| Formula | Symmetry | Case | Theory | Remark | Result | experimental value |
|---|---|---|---|---|---|---|
| zirconium boride | P6/mmm | AlB₂-type, (0001)[2-1-10] shear, other stress components relaxed | DFT-PBEsol | - | τ_true at shear strain γ = 1.4% 3.73 GPa; τ_true at shear strain γ = 3.5% 9.26 GPa; τ_true at shear strain γ = 7% 18.0 GPa; τ_true at shear strain γ = 10.5% 26.0 GPa; τ_true at shear strain γ = 14% 32.7 GPa; τ_true at shear strain γ = 17.5% 38.0 GPa | - |
| nickelous oxide | R-3m | - | RPBE//rev-vdW-DF2 | not checked against measurements; open d shells are described poorly without a U | ΔH_f -0.52 eV/atom | formation enthalpy -239.7 kJ/mol, or -1.242 eV/atom (powder, 298 K, experimental value from Kubaschewski's thermochemical tables) |
| aqueous [HfF5(OH)]²⁻ | - | octahedral, singlet | ωB97M-V/SMD//B3LYP-D4 with no outer waters | - | E_HOMO -10.523 eV; LUMO level (possibly a diffuse orbital) 0.982 eV; ΔG_solv (implicit solvent) -835.9 kJ mol⁻¹; dipole moment in the center-of-mass frame 2.41 D | - |
| N on O's site in amorphous In-Ga-Zn oxide (In:Ga:Zn = 2:3:1) | - | - | DFT-HSE06 | a learned potential made the glass; not checked against measurements, and a related check on crystals missed; the sites that gave a value needn't be typical | O vacancy filling energy standard deviation across sites (½N₂ as the source, initial charge 0, final charge -1, Fermi energy at the CBM) 0.58 eV; O vacancy filling energy standard deviation across sites (½N₂ as the source, initial charge +2, final charge -1, Fermi energy at the CBM) 0.89 eV | - |
| Si vacancy with added 3 H near the interface of SiO2 on the polar faces of 4H-SiC | - | 3.2 Å from the SiO₂/4H-SiC(0001) Si-face interface (interface 1), on the 4H-SiC side | DFT-HSE06 | one site in one model; not checked against measurements | binding energy (positive if bound) relative to 3 separate atoms of interstitial H 7.0 Å into the 4H-SiC (Fermi level at the CBM of 4H-SiC) 7.36 eV | - |
| gas-phase reaction PH2(OiPr) → PH2(OH) + propene | - | - | ωB97M(2)//PBE0-D3(BJ) | not checked against measurements | ΔH_rxn at 298 K 76.3 kJ mol⁻¹ | - |
| Al₃Pt₂ | P-3m1 | off-stoichiometric, +0.2 at.% Al | RPBE + transition-state theory with r²SCAN vibrations | the same calculation in r2SCAN missed its lab check on diffusion in compounds; a lower path may exist | E_a(Pt, ⊥ c, 300 °C) for net transport, non-tracer 2.30 eV; log10 of the mass-transport (not tracer) diffusion coefficient of Pt in cm²/s at 100 °C in the basal plane -35.3; log10 of the mass-transport (not tracer) diffusion coefficient of Pt in cm²/s at 300 °C in the basal plane -24.4; log10 of the mass-transport (not tracer) diffusion coefficient of Pt in cm²/s at 400 °C in the basal plane -21.4 | - |
| Co(CH₂CHCH₂)(CO)₂ adsorbed on CoAl(110) exposing both Al and Co atoms | - | - | optB88-vdW//rev-vdW-DF2 | the same calculation in rev-vdW-DF2 missed its lab check | formation energy ΔE_f with respect to solid cobalt and gaseous CH₄, H₂O and H₂ 4.32 eV | - |